DFT results

With DFT-PBEsol, we obtain for CuNi in P-6m2, No. 187 a mean Fermi velocity of 3.474 10⁵ m/s, a Drude plasma energy (mean over directions) of 5.471 eV, a Drude plasma energy (in the basal plane) of 5.860 eV, a Drude plasma energy (along c) of 4.595 eV, a resistivity times mean free path, ρλ (mean over directions) of 6.717 10⁻¹⁶ Ω m² and a resistivity times mean free path, ρλ (in the basal plane) of 5.684 10⁻¹⁶ Ω m².

Calculations on Ag2AuSn in P3m1 (on the lattice of Ag2CuSn) with SCAN yield a mean Fermi velocity of 10.09 10⁵ m/s.

Calculations on WC-type VN with PW91 yield a mean Fermi velocity of 2.485 10⁵ m/s.

Calculations on PbSiCSn in Pmm2, No. 25 with rev-vdW-DF2 (remark: doubtful) yield a mean Fermi velocity of 7.413 10⁵ m/s.

With MS2, we obtain for SnCdSe2 in P4/mmm (+1.2% uniaxial strain along [001]) (remark: doubtful) a mean Fermi velocity of 6.784 10⁵ m/s.

With DFT (LDA), we obtain for AgGaO2 in R3m, No. 160 a mean Fermi velocity of 1.314 10⁵ m/s.

Calculations on ZrHg3 in Pm-3m, No. 221 with SCAN (remark: doubtful) yield a mean Fermi velocity of 4.065 10⁵ m/s.

Calculations on NbAl in Cmmm, No. 65 with DFT-PBEsol (remark: doubtful) yield a mean Fermi velocity of 5.405 10⁵ m/s.

Calculations on Cu3Au-type La3In in Pm-3m, No. 221 with DFT-PBEsol (remark: doubtful) yield a mean Fermi velocity of 3.025 10⁵ m/s.

Calculations on CoSe in P63/mmc (-3.6% uniaxial strain along [0001]) with DFT-PBE (remark: doubtful) yield a mean Fermi velocity of 3.408 10⁵ m/s.

With AM05, we obtain for Ca3Pb in Pm-3m, No. 221 (uniaxial [001] strain of +1.6%, laterally clamped) a mean Fermi velocity of 2.439 10⁵ m/s.

Calculations on hcp Sn with DFT-PBEsol (remark: doubtful) yield a mean Fermi velocity of 12.43 10⁵ m/s.

Calculations on As in Pm-3m with DFT-r2SCAN yield a mean Fermi velocity of 17.28 10⁵ m/s.

Calculations on NiCu2Zn in P4/mmm, No. 123 (+3% uniaxial strain parallel to [001]) with DFT-PBE (remark: doubtful) yield a mean Fermi velocity of 5.752 10⁵ m/s.

Calculations on L12 Fe3Ge with DFT-PBE yield a mean Fermi velocity of 2.879 10⁵ m/s and a largest spin moment on one atom of 2.318 μB. Experiment gives it an ordered moment of 2.2 μB (for Fe, magnetization and Mossbauer spectroscopy).

With DFT (LDA), we obtain for NiAs-type ScTe in P6_3/mmc, No. 194 (+3% biaxial strain parallel to (0001)) (remark: doubtful) a mean Fermi velocity of 3.367 10⁵ m/s.